Computed values

polar HfO2 with an O3c vacancy next to Ta and Al (Δμ(O) = −4 eV); VASP (HSE06 single points, Freysoldt); thermal ionization energy of the first trapped electron: 2.45 eV; optical trap depth of the first electron: 3.62 eV; effective correlation energy U: 0.529 eV; E_bind: 0.706 eV
Σ5(310) grain boundary in iron with co-segregated carbon and molybdenum; spin-polarised PBE; grain-boundary segregation energy E_seg: -0.992 eV per solute; embrittling potency of the solute: -0.483 eV per solute; segregation energy for the most loosely bound solute: -0.325 eV; grain boundary excess volume per unit area: 0.934 Å
Ti2WB6 (R-3m); r2SCAN; average volume per atom: 8.5 A^3/atom
monoclinic Y2CuO2I3 (P21/m, no. 11), no spin; r²SCAN+rVV10; calculated minimum direct band gap: 1.82 eV
orthorhombic BaSrCu8 (Cmcm, no. 63); PBE; formation energy from the elements: -0.05 eV per atom
tetragonal PbZrSi2O8(100) surface (I-4m2, no. 119); r²SCAN+rVV10; semilocal ionization energy: 8.13 eV; χ (semilocal DFT): 6.21 eV
cubic FeN (F-43m, no. 216); r2SCAN; calculated minimum direct band gap: 0.83 eV
trigonal Ba2Rh (P-3m1, no. 164); PBE; average volume per atom: 43.8 A^3/atom
hexagonal LaTh2 (P6/mmm, no. 191); PBE; mass density: 9.64 g cm⁻³; formation energy with respect to competing phases: 170 meV atom⁻¹; crystal binding energy relative to isolated atoms: 5.43 eV per atom; electronic DOS g(EF): 2.31 per eV per atom
Ag3Pd-covered palladium (111) strained by −1% and held at 170 °C under 2 Pa; RPBE; lowest energy of exchange with the subsurface layer: 0.15 eV; O + H reaction barrier: 0.71 eV
fcc Rh(331) surface; PBE; surface energy γ: 2.37 J m-2
cubic Ca2Ir (Fm-3m, no. 225); PBE; calculated E_gap: 0.00 eV
Ac3Au2Si2 (Imm2); r2SCAN; average volume per atom: 28.2 A^3/atom
orthorhombic Tl6Se2IBr (Pmn21, no. 31); DD-r²SCANH with spin-orbit coupling; DD-r2SCANH minimum direct gap minus fundamental gap: 0.29 eV
orthorhombic Ag2SeO4 (Fddd, no. 70); r²SCAN+D4; average volume per atom: 14.5 A^3/atom [measured: volume = 14.60 Å³/atom (diffraction)]
KBePS4 (I-4); r²SCAN+rVV10; calculated minimum direct band gap: 3.18 eV
WSe2 grown at 1025 °C (anion share 0.75) with Nb at a doping level of 10^20.6 cm⁻³; VASP (PBEsol with hybrid band edges); decimal logarithm of the hole number density per cubic centimetre: 20.60; log₁₀ solid solubility (cm⁻³): 20.79; dopant chemical potential relative to saturation: -0.115 eV
KLaSiSe4 (P21); r²SCAN+rVV10; average volume per atom: 28.7 A^3/atom
cubic Cu3SnS4 (P-43m, no. 215); r2SCAN; net magnetization: 0.00 μB/atom
8-nm-thick Ca-doped Al2Ga17In17N36; VASP (HSE06 on PBE+U geometries); Et − Ev: 0.5499 eV; electron capture barrier: 0.310 eV; base-10 logarithm of the SRH lifetime τ_SRH: -5.80 s; log₁₀ η_IQE (J = 10 A/cm²): 1.89 %
monoclinic Sr3Sn4Se7 (C2, no. 5); r²SCAN+rVV10; average volume per atom: 28.8 A^3/atom
hexagonal BiRh2Te2 (P63/mmc, no. 194); r2SCAN; mass density: 9.44 g cm⁻³; formation energy with respect to competing phases: 80 meV atom⁻¹; crystal binding energy relative to isolated atoms: 3.86 eV per atom; electronic DOS g(EF): 0.42 per eV per atom
NaB2O2N (Fmm2); r²SCAN+rVV10; formation energy from the elements: -1.78 eV per atom
antiperovskite La3AlC; r²SCAN+rVV10; formation energy from the elements: -0.28 eV per atom